Computed values

barium carbide (BaC$_{2}$) in C2/m, at the lattice parameters of CaC$_{2}$
functional: HSE
calculated direct band gap: 2.394 eV
orientationally averaged effective hole mass (harmonic average): 1.229 mₑ

BaSrInVO$_{6}$ in F-43m, at the lattice parameters of BaSrCoVO$_{6}$
functional: AM05
calculated direct band gap: 2.171 eV

BaAg2SnSe3Te in P1, -1% biaxial strain in the (001) plane
functional: HSE
calculated direct band gap: 1.152 eV
energy difference ΔE with respect to the unstrained lattice: 0.916 meV per atom
average in-plane stress (tensile positive): -0.441 GPa

ordered ZnSe$_{0.25}$Te$_{0.5}$S$_{0.25}$ in Cm, +1.6% [001] uniaxial strain
functional: GLLB-SC
calculated direct band gap: 1.499 eV

ordered ZnGeAs$_{1.5}$P$_{0.5}$ in C2
functional: r²SCAN
calculated direct band gap: 0.890 eV

Nb3VO10 in P1, -0.8% biaxial strain in the (001) plane
functional: GGA-PBEsol
calculated direct band gap: 2.150 eV

C12H8AuN5O3 in C2, #5
functional: MGGAC
calculated direct band gap: 1.620 eV

LiNbO3-type lithium tantalate, +1% [1-100] uniaxial strain
functional: GGA-PBEsol
calculated direct band gap: 3.688 eV
expt.: unstrained LiTaO3 (R3c): smallest direct gap = 4.9 eV (298 K)

CsLuTe$_{2}$ in P6$_{3}$/mmc
functional: HSE
calculated direct band gap: 2.762 eV
modulus of rigidity (Hill average): 17.34 GPa
Young's modulus (Voigt–Reuss–Hill average): 43.34 GPa
elastic stiffness c11: 50.25 GPa
elastic stiffness c12: 17.56 GPa
elastic stiffness c13: 17.05 GPa

ordered GaP$_{0.5}$As$_{0.375}$Sb$_{0.125}$ in P3m1
functional: r2SCANh
calculated direct band gap: 0.576 eV

CsTlSnF$_{6}$ in P312
functional: PBEsol0
calculated direct band gap: 7.032 eV

Y2InGaAl3Sb7 in Cm
functional: HSE
calculated direct band gap: 0.507 eV

YBiO$_{4}$ in I4$_{1}$/amd, (001) biaxial strain, ε$_{∥}$ = -2.4%, ε$_{⊥}$ = 0
functional: HSE
calculated direct band gap: 2.513 eV

Ba$_{3}$W$_{2}$O$_{9}$ in R-3m
functional: DSH
calculated direct band gap: 5.047 eV

ScAuSnS$_{4}$ in Imma
functional: HISS
calculated direct band gap: 1.091 eV

orthorhombic perovskite barium titanate, sheared by +1.8% between the [001] and [010] axes
functional: PBEsol+D3(BJ)-ATM
calculated direct band gap: 2.230 eV
expt.: unstrained BaTiO3 (tetragonal, P4mm): smallest direct gap = 3.05 eV (single crystal, 298 K, from k^2 extrapolation, optical absorption edge)

RbKCdO2 in I4mm, -3% biaxial strain in the (001) plane
functional: HSE
calculated direct band gap: 2.985 eV
median ħω of optical transitions: 7.955 eV
energy difference ΔE with respect to the unstrained lattice: 5.922 meV per atom
average in-plane stress (tensile positive): -1.286 GPa

hexagonal zinc sulfide, (11-20)-plane biaxial strain: +3%
functional: GW (G0W0@LDA)
calculated direct band gap: 3.038 eV
expt.: unstrained ZnS (2H, P63mc): band gap = 3.91 eV (2 K, gap at Gamma)

CdMgO2 in Cmc21
functional: MVS
calculated direct band gap: 1.433 eV

Pb$_{4}$GeS$_{2}$Se$_{3}$ in R-3m, (11-20)-plane biaxial strain: -0.5%
functional: HISS
calculated direct band gap: 0.808 eV

YSc$_{2}$In$_{2}$N$_{5}$ in R3m, +1.5% [0001] uniaxial strain
functional: GGA-PBEsol
calculated direct band gap: 1.002 eV

monoclinic strontium aluminate, (100)-plane biaxial strain: -0.5%
functional: TASK
calculated direct band gap: 6.991 eV
expt.: unstrained SrAl2O4 (P21): optical gap = 6.5 eV (onset of fundamental absorption in VUV spectra)

PbHfS$_{3}$ in R3m
functional: GGA-PBEsol
calculated direct band gap: 1.610 eV

zinc blende magnesium telluride, -3% [111] uniaxial strain
functional: HSE
calculated direct band gap: 3.135 eV
energy difference ΔE with respect to the unstrained lattice: 4.666 meV per atom
uniaxial stress σ (positive in tension): -1.412 GPa
expt.: unstrained MgTe (zincblende, F-43m): band gap = 3.4 eV (direct, low temperature)

Na$_{4}$GaI$_{5}$ in C2/m
functional: OFR2
calculated direct band gap: 3.384 eV

CaPb$_{2}$Te$_{3}$ in P-3m1, at the lattice parameters of SrPb$_{2}$Te$_{3}$
functional: N12-SX
calculated direct band gap: 1.722 eV

ordered Cd$_{0.5}$Mg$_{0.5}$Se$_{0.75}$Te$_{0.25}$ in P3m1
functional: PBE0
calculated direct band gap: 2.011 eV
median ħω of optical transitions: 6.799 eV

Mg$_{2}$Hg$_{4}$SSe$_{5}$ in P3m1
functional: ωB97X
calculated direct band gap: 4.473 eV

Pb2HgS2Te in Cm
functional: r²SCAN
calculated direct band gap: 1.212 eV

PbCd4S3Se2 in C2/m
functional: HSE
calculated direct band gap: 1.895 eV

ordered Na$_{0.5}$Li$_{0.5}$ScS$_{2}$ in P3m1, (0001)-plane biaxial strain: -3%
functional: GGA-PBEsol
calculated direct band gap: 2.073 eV

CaBi$_{2}$O$_{6}$ in P-31m, (10-10)-plane biaxial strain: -1%
functional: HSE
calculated direct band gap: 3.017 eV
orientationally averaged effective hole mass (harmonic average): 3.756 mₑ
energy difference ΔE with respect to the unstrained lattice: 1.496 meV per atom
average in-plane stress (tensile positive): -1.414 GPa